Calculations on a neutral vacancy on the Te sublattice (site 2 of 2) in MoSeTe (P-3m1) (36 atoms/cell) with HSE06 yield a computed largest eigenvalue gap in the neighborhood of the Fermi level of 0.457 eV and a computed energy of the lowest unoccupied state relative to the highest occupied state of 0.457 eV.
With HSE06, we obtain for a neutral vacancy on the Fe sublattice in AlFeLa2O6 (I4/m) (40 atoms/cell) (remark: not the ground state; doubtful: the run may have ended in a false, metastable or unconverged electronic or spin state) a computed largest eigenvalue gap in the neighborhood of the Fermi level of 2.345 eV, a computed energy of the lowest unoccupied state relative to the highest occupied state of 2.345 eV, a total spin moment ms of the cell of 6 Bohr magnetons and a maximum local spin moment of 2.000 Bohr magnetons.
Calculations on Al2InSc3N6 (Pm) with LC-ωPBE yield a computed largest eigenvalue gap in the neighborhood of the Fermi level of 7.206 eV and a computed energy of the lowest unoccupied state relative to the highest occupied state of 7.206 eV.
Calculations on a neutral O vacancy (next to 4 Ga) in MgZnGa4O8 (R3m) (28-atom cell) with HSE06 yield a computed largest eigenvalue gap in the neighborhood of the Fermi level of 1.626 eV and a computed energy of the lowest unoccupied state relative to the highest occupied state of 1.626 eV. As measured, undoped Zn0.5Mg0.5Ga2O4 (alloy, spinel, Fd-3m) has an optical gap of 4.75 eV (single crystal, pseudo-direct, optical absorption).
With DD-PBE0, we obtain for Ir at the Sr position in strontium tin oxide (SrSnO3) (Imma) (1 of 8 replaced) a computed largest eigenvalue gap in the neighborhood of the Fermi level of 2.373 eV, a computed energy of the lowest unoccupied state relative to the highest occupied state of 2.373 eV and a total spin moment ms of the cell of 3 Bohr magnetons. In experiments on undoped SrSnO3 (Pnma), the band gap is 3.9 eV (powder, 295 K, UV-Vis-NIR reflectance).
Calculations on Ag at the Al position in CaTi2O4-type magnesium aluminium oxide (1 of 12 replaced) with HSE06 yield a computed largest eigenvalue gap in the neighborhood of the Fermi level of 4.231 eV and a computed energy of the lowest unoccupied state relative to the highest occupied state of 1.546 eV.
With HSE06, we obtain for Sb substituting for Mg (12-fold site) in MgB7 (C2/m) (1 in 8) (remark: doubtful) a computed largest eigenvalue gap in the neighborhood of the Fermi level of 0.694 eV. Experiment gives undoped MgB7 (Imma) a band gap of 1.9 eV (single crystal, UV-vis spectroscopy).
With HISS, we obtain for N at the O position (site 7 of 7) in calcium manganese diphosphate (CaMnP2O7) (P-1) (1 of 28 replaced) (remark: doubtful) a computed largest eigenvalue gap in the neighborhood of the Fermi level of 3.270 eV.